{"formula": "cubic Co1 Mn1", "sg": "#221", "xc": "r2SCAN", "shear modulus G [GPa]": 116, "tensile modulus [GPa]": 294, "Poisson ratio (ν)": 0.26, "density [g/cm³]": 8.24, "B [GPa]": 205, "universal anisotropy factor AU": 0.28}
{"formula": "BaSrHfZrO6", "sg": "F-43m", "xc": "r2SCAN", "shear modulus G [GPa]": 99.1, "tensile modulus [GPa]": 247, "Poisson ratio (ν)": 0.24, "density [g/cm³]": 6.80, "B [GPa]": 161, "universal anisotropy factor AU": 0.10}
{"formula": "orthorhombic Ba1 Cu3 O4", "sg": "#65", "xc": "r2SCAN", "shear modulus G [GPa]": 40.5, "tensile modulus [GPa]": 105, "Poisson ratio (ν)": 0.30, "density [g/cm³]": 5.45, "B [GPa]": 63.9, "universal anisotropy factor AU": 4.0}
{"formula": "orthorhombic O6 Sr3 V1", "sg": "#36", "xc": "r2SCAN", "shear modulus G [GPa]": 28.3, "tensile modulus [GPa]": 73.9, "Poisson ratio (ν)": 0.31, "density [g/cm³]": 4.08, "B [GPa]": 62.0, "universal anisotropy factor AU": 0.46}
{"formula": "hexagonal Br12 Pb3 Tl5", "sg": "#189", "xc": "r2SCAN+rVV10", "shear modulus G [GPa]": 5.3, "tensile modulus [GPa]": 14.2, "Poisson ratio (ν)": 0.35, "density [g/cm³]": 6.36, "B [GPa]": 16.3, "universal anisotropy factor AU": 0.47}
{"formula": "rhombohedral Co1 Pt1 Sn4", "sg": "#166", "xc": "r2SCAN", "shear modulus G [GPa]": 38.7, "tensile modulus [GPa]": 104, "Poisson ratio (ν)": 0.34, "density [g/cm³]": 9.66, "B [GPa]": 107, "universal anisotropy factor AU": 0.10}
{"formula": "rhombohedral Al1 B2 Fe1 O6", "sg": "#148", "xc": "r2SCAN+U", "shear modulus G [GPa]": 124, "tensile modulus [GPa]": 312, "Poisson ratio (ν)": 0.25, "density [g/cm³]": 3.93, "B [GPa]": 205, "universal anisotropy factor AU": 0.52}
{"formula": "tetragonal Ni9 V1 Y2", "sg": "#123", "xc": "r2SCAN", "shear modulus G [GPa]": 72.7, "tensile modulus [GPa]": 189, "Poisson ratio (ν)": 0.30, "density [g/cm³]": 8.13, "B [GPa]": 155, "universal anisotropy factor AU": 0.15}
{"formula": "Cu2O", "sg": "I41/amd", "xc": "r2SCAN", "shear modulus G [GPa]": 26.4, "tensile modulus [GPa]": 72.5, "Poisson ratio (ν)": 0.37, "density [g/cm³]": 6.83, "B [GPa]": 59.9, "universal anisotropy factor AU": 14, "measured": "Cu2O (Cu2O type, Pn-3m): Poisson's ratio = 0.453 (293 K, Hill average from single-crystal elastic constants, ultrasonic pulse); Cu2O (Pn-3m): shear modulus = 10.3 GPa (single crystal, ultrasonic); Cu2O (cuprite, Pn-3m): Young's modulus = 30.12 GPa (293 K), density = 6.14 g/cm³ (298 K, specific gravity), bulk modulus = 110 GPa (low-temperature limit)"}
{"formula": "tetragonal Cu2 Ga3 In1", "sg": "#115", "xc": "r2SCAN", "shear modulus G [GPa]": 33.4, "tensile modulus [GPa]": 88.6, "Poisson ratio (ν)": 0.32, "density [g/cm³]": 7.28, "B [GPa]": 84.1, "universal anisotropy factor AU": 0.21}
{"formula": "Mg2Sb", "sg": "I4/mmm", "xc": "r2SCAN", "shear modulus G [GPa]": 21.0, "tensile modulus [GPa]": 55.4, "Poisson ratio (ν)": 0.32, "density [g/cm³]": 4.03, "B [GPa]": 50.1, "universal anisotropy factor AU": 0.70}
{"formula": "rhombohedral Se8 Ti4 Zr1", "sg": "#166", "xc": "r2SCAN", "shear modulus G [GPa]": 42.4, "tensile modulus [GPa]": 101, "Poisson ratio (ν)": 0.20, "density [g/cm³]": 5.34, "B [GPa]": 55.6, "universal anisotropy factor AU": 0.44}
{"formula": "tetragonal Ba5 O1 Se4", "sg": "#79", "xc": "r2SCAN+rVV10", "shear modulus G [GPa]": 22.5, "tensile modulus [GPa]": 56.7, "Poisson ratio (ν)": 0.26, "density [g/cm³]": 5.09, "B [GPa]": 39.1, "universal anisotropy factor AU": 0.73}
{"formula": "trigonal Ag1 Pd2 Se3", "sg": "#164", "xc": "r2SCAN", "shear modulus G [GPa]": 19.2, "tensile modulus [GPa]": 52.2, "Poisson ratio (ν)": 0.36, "density [g/cm³]": 7.52, "B [GPa]": 61.0, "universal anisotropy factor AU": 1.5}
{"formula": "tetragonal Ga4 La5 Pd1", "sg": "#123", "xc": "r2SCAN", "shear modulus G [GPa]": 22.7, "tensile modulus [GPa]": 60.2, "Poisson ratio (ν)": 0.33, "density [g/cm³]": 6.80, "B [GPa]": 58.5, "universal anisotropy factor AU": 0.42}
{"formula": "orthorhombic Cu2 F1 S1", "sg": "#74", "xc": "r2SCAN", "shear modulus G [GPa]": 17.6, "tensile modulus [GPa]": 47.4, "Poisson ratio (ν)": 0.35, "density [g/cm³]": 5.33, "B [GPa]": 24.6, "universal anisotropy factor AU": 6.8}